Zn₃SiGe₂C₃S₃ (space group P31c) by r2SCAN -> atomic volume 14.7 Å³ per atom
W₄Se₅Te₃ (space group Cm), uniaxial strain ε = +3.6% along [010] by rev-vdW-DF2 -> atomic volume 23.0 Å³ per atom
Zn₂LaBiO₆ (space group R3̄) by r2SCAN -> atomic volume 14.3 Å³ per atom
K₂LiGaF₆ (space group Fm3̄m) by r2SCAN -> atomic volume 12.4 Å³ per atom
tantalum(V) oxide (Ta₂O₅) (space group C2/m) by AM05 -> atomic volume 18.1 Å³ per atom [observed: Ta2O5 (Pmmm): volume = 12.73 Å³/atom (diffraction)]
MnCo₂Al₃ (space group P4/mmm) by SevenNet-l3i5 (machine-learned potential) -> atomic volume 12.3 Å³ per atom
V₃Mn₅Co₃Zn (space group P3m1) by SevenNet-l3i5 (machine-learned potential) -> atomic volume 11.8 Å³ per atom
LaGa₂ (space group P6/mmm), uniaxial strain ε = +2% along [11̄00] by SG4 -> atomic volume 23.3 Å³ per atom [observed: unstrained LaGa2 (P6/mmm): volume = 23.72 Å³/atom (293 K, diffraction)]
Mo₄PtNi (space group P2/m) by PBEsol -> atomic volume 14.4 Å³ per atom
XeC2O4F2 (space group C2/m), at 3 GPa by rVV10 -> atomic volume 14.4 Å³ per atom
Mn₃CdGe₂ (space group P6/mmm) by PBEsol -> atomic volume 15.8 Å³ per atom
TaTiAl₁₀ (space group R3̄), -1% biaxial strain parallel to (112̄0) by r2SCAN -> atomic volume 15.7 Å³ per atom
CsGaSe₂ (space group Immm), pressurized to 8 GPa by HSE06 -> atomic volume 26.3 Å³ per atom
Sc2Fe2Ge3 (space group Cmcm) by PET-OMat-S (machine-learned potential) -> atomic volume 16.4 Å³ per atom
scandium sesquisulfide (Sc₂S₃) (space group Fddd) by r2SCAN -> atomic volume 21.4 Å³ per atom
TiGa₂ (space group Cmmm), uniaxial strain ε = +1.2% along [010] by PBEsol -> atomic volume 15.3 Å³ per atom
NbRu5C4 (space group P4/mmm) by PET-OMat-S (machine-learned potential) -> atomic volume 11.0 Å³ per atom
Sr3Ag2Zn2Sb4 (space group P-3m1) by PBEsol -> atomic volume 27.2 Å³ per atom
manganese aluminum (MnAl) (space group P4/mmm), uniaxial strain ε = +3% along [110] by PBEsol -> atomic volume 12.8 Å³ per atom
Ba₄Co₄SiGe₃ (space group I4mm), +0.5% biaxial strain parallel to (001) by N12 -> atomic volume 25.7 Å³ per atom
Cu₄ZnHgGe₂S₂Se₆ (space group Cm), +3% biaxial strain parallel to (001) by PBEsol -> atomic volume 22.0 Å³ per atom
GeZrO₃ (space group R3m) by vdW-DF-cx -> atomic volume 14.3 Å³ per atom
RuPd₂NiSi₄ (space group Pm) by PET-MAD-S 1.6 (machine-learned potential) -> atomic volume 13.7 Å³ per atom
Ca2RuBiO6 (space group Fm-3m) by r2SCAN -> atomic volume 14.4 Å³ per atom